First-principles data

Formula	Space group	Case	Method	Result	experimental value
Ge2 Mg1 O4 Sn1	P4mm, tetragonal	at 1.5 GPa	rVV10	lattice parameter a 3.804 angstrom; c 8.490 angstrom; density ρ 4.762 g/cm3; average nearest-neighbor distance 2.082 angstrom; d_min(Ge–first shell) 2.117 angstrom; maximum distance from Ge to its first-shell neighbors 2.132 angstrom	-
Co2 K1 O4 Rb2	Fdd2, orthorhombic	-	PBE+U	lattice parameter a 6.174 angstrom; lattice parameter b 11.63 angstrom; c 17.05 angstrom	-
cubic perovskite BiAlO3	Pm-3m	-	DFT-PBEsol	lattice parameter a 3.761 angstrom; density ρ 8.864 g/cm3; average nearest-neighbor distance 2.036 angstrom	BiAlO3 (perovskite, R3c): density = 8.201 g/cm³ (from unit-cell volume)
C1 Ge1 Si2	Pmn2_1, orthorhombic	-	DFT (LDA)	lattice parameter a 3.365 angstrom; lattice parameter b 7.120 angstrom; c 4.840 angstrom; density ρ 4.033 g/cm3; average nearest-neighbor distance 2.006 angstrom	-
Hf1 Mg1 Ti2	Pmm2, orthorhombic	at 8 GPa	DFT-PBEsol	lattice parameter a 2.871 angstrom; lattice parameter b 4.715 angstrom; c 5.157 angstrom; density ρ 7.102 g/cm3; average nearest-neighbor distance 2.871 angstrom; average of the 12 shortest interatomic distances from the Ti site 2.912 angstrom	-
Ag2 Al1 Co1	P4/mmm, tetragonal	-	DFT-PBEsol	lattice parameter a 3.770 angstrom; c 4.007 angstrom; density ρ 8.794 g/cm3; average nearest-neighbor distance 2.666 angstrom; d_min(Al–first shell) 2.666 angstrom; maximum distance from Al to its first-shell neighbors 2.751 angstrom	-
Cd4 Se3 Te1	P3m1, trigonal	-2.4% biaxial strain in the (0001) plane	DFT-PBE	lattice parameter a 4.354 angstrom; c 14.88 angstrom; density ρ 5.536 g/cm3; average nearest-neighbor distance 2.689 angstrom; d_min(Se–first shell) 2.664 angstrom; maximum distance from Se to its first-shell neighbors 2.686 angstrom	-
Ge3Si2C3	Pm	-	DFT-PBEsol	lattice parameter a 4.832 angstrom; lattice parameter b 3.351 angstrom; c 6.795 angstrom; density ρ 4.680 g/cm3; average nearest-neighbor distance 1.856 angstrom; lattice parameter β (conventional cell) 90.22 deg	-
CdZnSSe	P3m1	+2% biaxial strain in the (0001) plane	DFT-PBE	lattice parameter a 4.167 angstrom; c 6.730 angstrom; density ρ 4.740 g/cm3; average nearest-neighbor distance 2.500 angstrom; d_min(Zn–first shell) 2.477 angstrom; maximum distance from Zn to its first-shell neighbors 2.490 angstrom	-
Ba2 Bi1 S6 Sb1	C2/m, monoclinic	+4.5% uniaxial strain along [100]	DFT-PBE	lattice parameter a 13.05 angstrom; lattice parameter b 7.202 angstrom; c 7.489 angstrom; density ρ 4.730 g/cm3; average nearest-neighbor distance 2.695 angstrom; d_min(Bi–first shell) 2.754 angstrom	-
α-PtO2	P-3m1	+3.6% biaxial strain in the (0001) plane	PBE+D3(BJ)	lattice parameter a 3.260 angstrom; c 3.970 angstrom; density ρ 10.32 g/cm3; average nearest-neighbor distance 2.073 angstrom; d_min(O–first shell) 2.073 angstrom; maximum distance from O to its first-shell neighbors 2.073 angstrom	unstrained PtO2 (P-3m1): density = 10.2 g/cm³; unstrained PtO2 (hexagonal, P-3m1): a = 3.08, c = 4.19 Å
AlNbO4	P-4m2	-	DFT-PBE	lattice parameter a 3.403 angstrom; c 5.219 angstrom; density ρ 5.052 g/cm3; average nearest-neighbor distance 1.909 angstrom; d_min(O–first shell) 1.907 angstrom; maximum distance from O to its first-shell neighbors 1.911 angstrom	-
Al8 C3 N4	R-3m, rhombohedral	at 5 GPa	DFT-PBEsol	lattice parameter a 3.188 angstrom; c 54.98 angstrom; density ρ 3.170 g/cm3; average nearest-neighbor distance 1.874 angstrom; d_min(N–first shell) 1.831 angstrom; maximum distance from N to its first-shell neighbors 1.957 angstrom	Al8 C3 N4 (21R, R-3m) at ambient pressure: a = 3.211, c = 55.08 Å; Al8 C3 N4 (R-3m) at ambient pressure: density = 3.05 g/cm³
Ag3 Pt1	Pm-3m, cubic	-	DFT-PBEsol	lattice parameter a 4.008 angstrom; density ρ 13.38 g/cm3; average nearest-neighbor distance 2.834 angstrom; d_min(Ag–first shell) 2.834 angstrom; maximum distance from Ag to its first-shell neighbors 2.834 angstrom	-
AgCuGeSe3	Cm	-	DFT-PBE	lattice parameter a 13.49 angstrom; lattice parameter b 4.112 angstrom; c 5.858 angstrom; density ρ 5.451 g/cm3; average nearest-neighbor distance 2.450 angstrom; lattice parameter β (conventional cell) 115.6 deg	-
AgAuB2C2	P-3m1	-3% biaxial strain in the (0001) plane	rev-vdW-DF2	lattice parameter a 2.674 angstrom; c 10.39 angstrom; density ρ 9.050 g/cm3; average nearest-neighbor distance 1.920 angstrom; d_min(Au–first shell) 2.674 angstrom; maximum distance from Au to its first-shell neighbors 2.674 angstrom	-
C1 Hf2 N2 Ti1	I4mm, tetragonal	-	DFT-PBEsol	lattice parameter a 3.154 angstrom; c 13.33 angstrom; density ρ 11.15 g/cm3; average nearest-neighbor distance 2.167 angstrom; d_min(Hf–first shell) 2.172 angstrom; maximum distance from Hf to its first-shell neighbors 2.349 angstrom	-
GaB4As5	Imm2	at 0.5 GPa	DFT-PBEsol	lattice parameter a 3.475 angstrom; lattice parameter b 17.53 angstrom; c 4.957 angstrom; density ρ 5.361 g/cm3; average nearest-neighbor distance 2.105 angstrom	-
TiNb5C3N3	Cm	-0.8% biaxial strain in the (010) plane	DFT-PBE	lattice parameter a 13.54 angstrom; lattice parameter b 3.148 angstrom; c 6.241 angstrom; density ρ 7.573 g/cm3; average nearest-neighbor distance 2.167 angstrom; d_min(Nb–first shell) 2.118 angstrom	-
Al1 Li1 O2	P4_12_12, tetragonal	-	DFT-PBEsol	lattice parameter a 5.173 angstrom; c 6.265 angstrom; density ρ 2.611 g/cm3; average nearest-neighbor distance 1.807 angstrom; d_min(Al–first shell) 1.762 angstrom; maximum distance from Al to its first-shell neighbors 1.775 angstrom	a = 5.169, c = 6.267 Å (γ), density = 2.55 g/cm³ (γ)
Eu2 In1 Pt2	C2/c, monoclinic	-	PBE+U	lattice parameter a 10.31 angstrom; lattice parameter b 5.960 angstrom; c 8.391 angstrom; lattice parameter β (conventional cell) 103.9 deg	a = 10.172 Å (X-ray diffraction, on the paper's own axes)
As4 Co3 Rh3 Sr1	P-6m2, hexagonal	-	DFT-PBE	lattice parameter a 7.210 angstrom; c 3.701 angstrom	-
Cd1 Cs4 Hg1 Te2	R-3m, rhombohedral	-1% biaxial strain in the (0001) plane	DFT-PBE	lattice parameter a 6.394 angstrom; c 31.80 angstrom; density ρ 4.866 g/cm3; average nearest-neighbor distance 3.919 angstrom; d_min(Hg–first shell) 3.918 angstrom; maximum distance from Hg to its first-shell neighbors 3.964 angstrom	-
Nb1 W1	P4/nmm, tetragonal	-	DFT-r2SCAN	lattice parameter a 3.218 angstrom; c 13.02 angstrom; density ρ 13.64 g/cm3; average nearest-neighbor distance 2.782 angstrom	-
Ag1 Au2 Co1 Sn4	P2/m, monoclinic	-	DFT-PBEsol	lattice parameter a 5.425 angstrom; lattice parameter b 4.150 angstrom; c 7.335 angstrom; density ρ 10.42 g/cm3; average nearest-neighbor distance 2.652 angstrom; lattice parameter β (conventional cell) 91.63 deg	-
MgZnNF	P-6m2	-3% biaxial strain in the (0001) plane	DFT-PBEsol	lattice parameter a 3.405 angstrom; c 4.533 angstrom; density ρ 4.476 g/cm3; average nearest-neighbor distance 1.966 angstrom; d_min(Zn–first shell) 1.966 angstrom; maximum distance from Zn to its first-shell neighbors 2.267 angstrom	-
Mo1 Re1 S2 Se2	-	nanosheet	DFT-PBE	lattice parameter a 3.194 angstrom; lattice parameter b 5.655 angstrom; average nearest-neighbor distance 2.438 angstrom; vertical height h between the lowest and highest atoms 3.471 angstrom	-
N3 Nb1 Ta1 V1	P3m1, trigonal	at 8 GPa	DFT-PBEsol	lattice parameter a 2.879 angstrom; c 16.02 angstrom; density ρ 10.59 g/cm3; average nearest-neighbor distance 2.123 angstrom; d_min(N–first shell) 2.067 angstrom; maximum distance from N to its first-shell neighbors 2.173 angstrom	-
Fe3 Mn1 Pd2 Pt2	P4mm, tetragonal	-	DFT-PBE	lattice parameter a 2.756 angstrom; c 14.92 angstrom; density ρ 12.09 g/cm3; average nearest-neighbor distance 2.689 angstrom; d_min(Pd–first shell) 2.677 angstrom; maximum distance from Pd to its first-shell neighbors 2.756 angstrom	-
chalcopyrite AgAlSe2	I-42d, tetragonal	at 3 GPa	DFT-PBE	lattice parameter a 5.944 angstrom; c 10.88 angstrom; density ρ 5.058 g/cm3; average nearest-neighbor distance 2.450 angstrom; d_min(Al–first shell) 2.391 angstrom; maximum distance from Al to its first-shell neighbors 2.391 angstrom	AgAlSe2 (I-42d) at ambient pressure: a = 5.968 Å; AgAlSe2 (chalcopyrite, I-42d) at ambient pressure: density = 5.07 g/cm³ (X-ray)
B4 Co5 Ho2	C2/m, monoclinic	-	DFT-PBE	lattice parameter a 9.738 angstrom; lattice parameter b 5.008 angstrom; c 6.738 angstrom; lattice parameter β (conventional cell) 129.0 deg	-
Ge1 Hf2 O8 Si1	I-4, tetragonal	-	DFT-PBEsol	lattice parameter a 4.789 angstrom; c 10.44 angstrom; density ρ 8.122 g/cm3; average nearest-neighbor distance 1.787 angstrom	-